## Mg2ZnHgSSe3 (No. 6), at 4 GPa
DFT-HSE06 results
lattice parameter a: 6.615 angstrom
cell length b: 4.061 angstrom
c-axis lattice parameter: 7.072 angstrom
density: 5.101 g/cc
mean nearest-neighbour (NN) spacing: 2.426 angstrom
shortest S–neighbor distance in the first coordination shell: 2.398 angstrom

## Y2CoAuO6 (No. 148)
DFT-HSE06 results
remark: doubtful
maximum local spin moment: 0.798 μ_B

## Bi6Se5 (No. 12)
HSE12s+SOC results
mean density of states in a window of roughly ±0.4 eV centred on EF: 0.415 states/eV per atom

## MnFe5Ni (No. 160)
MACE-MPA-0 (machine-learned potential) results
mean atomic volume: 11 Å³ per atom

## β-Bi2O3
SCAN results
remark: doubtful
hole eff. mass (directional harmonic avg.): 2.263 mₑ

## Ti4GaC2O (P-6m2)
MACE-MPA-0 (machine-learned potential) results
bulk modulus B0: 152 GPa

## Ta2W4Mo (No. 166)
EAM (force field) results
single-crystal elastic constant C44: 114.7 GPa
Hill-averaged Poisson ratio: 0.299
polycrystalline longitudinal elastic wave velocity vl: 4.933 km s⁻¹
polycrystalline transverse sound velocity: 2.644 km s⁻¹
elastic Debye temperature θD: 346.2 K

## PrVOSe2 (C2/m), -1.5% biaxial strain in the (001) plane, other dimensions held
DFT-PBEsol results
calculated E_gap: 0.0 eV

## Cs2PbCl4 (No. 12)
DFT-HSE06 results
calculated min. direct gap: 4.493 eV

## Fe3Si2 (No. 166)
DFT-r2SCAN results
mean density of states in a window of roughly ±0.2 eV centred on EF: 0.443 states/eV per atom
spin polarization ratio near the Fermi energy: -11.58 %
maximum local spin moment: 2.238 μ_B

## SmZn5 (No. 191)
BEEF-vdW results
remark: doubtful: it includes the strain energy of another functional's geometry
ΔHf: -0.2 eV/atom

## Pd4In (No. 74)
PET-OMat-S (machine-learned potential) results
mean atomic volume: 16 Å³ per atom

## TiZr3S4Se4 (P3m1), on the lattice of TiW3S4Se4
HSE06+D3(BJ) results
mean density of states in a window of roughly ±0.4 eV centred on EF: 0.246 states/eV per atom

## Pt5Ni4Co (P4/mmm)
DFT-PBEsol results
mean atomic volume: 13 Å³ per atom

## In5Ga3Te4Se4 (No. 156)
r²SCAN+rVV10 results
calculated E_gap: 0.4 eV

## RbKCdO2 (No. 107), -3% biaxial strain in the (001) plane
DFT-PBEsol results
calculated E_gap: 1.6 eV

## L10 AuCu (No. 123), -4.5% biaxial strain in the (100) plane
optB88-vdW results
mean atomic volume: 15 Å³ per atom
experimental value: unstrained AuCu (P4/mmm): volume = 14.39 Å³/atom (diffraction)

## SiTe2 (No. 205), +1.6% uniaxial strain along [111]
HISS results
calculated E_gap: 0.0 eV

## AgTi4 (R-3m)
EAM (force field) results
single-crystal elastic constant C44: 26.40 GPa
Hill-averaged Poisson ratio: 0.352
polycrystalline longitudinal elastic wave velocity vl: 5.017 km s⁻¹
polycrystalline transverse sound velocity: 2.396 km s⁻¹
elastic Debye temperature θD: 306.9 K

## BaMgNi5P2 (No. 123), -0.5% uniaxial strain along [110]
mBEEF results
mean density of states in a window of roughly ±0.2 eV centred on EF: 0.627 states/eV per atom

## KAlSiO4 (No. 82), -0.5% biaxial strain in the (001) plane
r²SCAN0 results
strong-absorption edge at α = 10 × 10⁴ cm⁻¹: 9.233 eV
spectral reflectance at 589 nm: 3.473 %
index of refraction at 589 nm: 1.458
extinction coefficient at 589 nm: 0.000
index of refraction at 193 nm: 1.541
extinction coefficient at 193 nm: 0.000
experimental value: unstrained KAlSiO4 (kaliophilite): refractive index = 1.532 (at 589 nm)

## V2FeCo3 (No. 5), +1.5% biaxial strain in the (001) plane
PBEsol+DMFT results
maximum PM-phase persistent d-shell moment: 1.211 μ_B
largest unscreened (instantaneous) d-shell local moment: 2.083 μ_B
quasiparticle mass renormalization: 1.928

## Sc4RhCu2In (No. 166)
PET-OMat-S (machine-learned potential) results
mean atomic volume: 19 Å³ per atom

## CdCrRh2 (P4/mmm)
r²SCAN-L results
calculated E_gap: 0.0 eV